Experimentally, unstrained ZnS (sphalerite, F-43m) has a transverse speed of sound of 2.56 km/s. Experimentally, unstrained ZnS (zincblende, F-43m) has a Debye temperature of 315 K. Experimentally, unstrained ZnS (β, F-43m) has a longitudinal speed of sound of 5.51 km/s. According to DFT (PBEsol), zinc-blende ZnS (F-43m) (+0.8% biaxial strain in the (001) plane) has a longitudinal speed of sound in a polycrystal of 5.431 km/s, a transverse speed of sound in a polycrystal of 2.867 km/s and an elastic Debye temperature of 356.0 K.

According to PET-OMAD-S (machine-learned potential), cubic GeC7 (P-43m) has a longitudinal speed of sound in a polycrystal of 12.54 km/s, a transverse speed of sound in a polycrystal of 8.080 km/s and an elastic Debye temperature of 1376 K.

According to MACE-MPA-0 (machine-learned potential), cubic vanadium ruthenium silicide (VRuSi) (F-43m) has a longitudinal speed of sound in a polycrystal of 6.443 km/s, a transverse speed of sound in a polycrystal of 3.012 km/s and an elastic Debye temperature of 401.4 K.

According to DFT (PBEsol), orthorhombic AlB2P3 (Imm2) has a longitudinal speed of sound in a polycrystal of 9.598 km/s, a transverse speed of sound in a polycrystal of 5.798 km/s and an elastic Debye temperature of 789.2 K.

At the PET-OMAD-S (machine-learned potential) level, CsCl-type LiHg shows a longitudinal speed of sound in a polycrystal of 2.450 km/s, a transverse speed of sound in a polycrystal of 1.293 km/s and an elastic Debye temperature of 166.7 K.

In experiments on Be2B (Fm-3m), the longitudinal speed of sound is 12.7 km/s (ceramic, contains BeO and BeB2 impurities, some porosity) and the transverse speed of sound is 8 km/s (ceramic, contains BeO and BeB2 impurities, some porosity). According to PET-OMAD-S (machine-learned potential), antifluorite Be2B (Fm-3m) has a longitudinal speed of sound in a polycrystal of 12.52 km/s, a transverse speed of sound in a polycrystal of 8.161 km/s and an elastic Debye temperature of 1338 K.

Experimentally, CdTe (F-43m) has a longitudinal speed of sound of 3.35 km/s (zincblende), a transverse speed of sound of 1.7 km/s (zincblende, 300 K) and a Debye temperature of 164 K (from elastic constants). According to DFT (LDA), zinc-blende CdTe has a longitudinal speed of sound in a polycrystal of 3.319 km/s, a transverse speed of sound in a polycrystal of 1.580 km/s and an elastic Debye temperature of 164.8 K.

At the DFT (LDA) level, trigonal Ba-Zn-Cd compound Ba3Zn2Cd (P-3m1) shows a longitudinal speed of sound in a polycrystal of 2.984 km/s, a transverse speed of sound in a polycrystal of 1.722 km/s and an elastic Debye temperature of 180.3 K.

In the lab, SiO2 (P42/mnm) shows a transverse speed of sound of 7.17 km/s (at room temperature, by ultrasonic measurement, on a sintered polycrystal). In the lab, unstrained SiO2 (stishovite, P42/mnm) shows a longitudinal speed of sound of 11.7 km/s (298 K, isotropic average from elastic moduli) and a Debye temperature of 1217 K (298 K, from elastic constants, from room-temperature elastic moduli). According to DFT (PBEsol), stishovite (SiO2) (P42/mnm) (-1% uniaxial strain along [100]) has a longitudinal speed of sound in a polycrystal of 11.75 km/s, a transverse speed of sound in a polycrystal of 7.112 km/s and an elastic Debye temperature of 1181 K.

At the DFT (PBEsol) level, cubic ordered CsI0.25Br0.75 (Im-3m) shows a longitudinal speed of sound in a polycrystal of 2.410 km/s, a transverse speed of sound in a polycrystal of 1.394 km/s and an elastic Debye temperature of 134.2 K.

According to DFT (PBEsol), Sr4TeS3 (Pm-3m) has a longitudinal speed of sound in a polycrystal of 4.613 km/s, a transverse speed of sound in a polycrystal of 2.713 km/s and an elastic Debye temperature of 290.4 K.

According to DFT (PBEsol), cubic AlB3N4 (P-43m) has a longitudinal speed of sound in a polycrystal of 13.62 km/s, a transverse speed of sound in a polycrystal of 8.382 km/s and an elastic Debye temperature of 1442 K.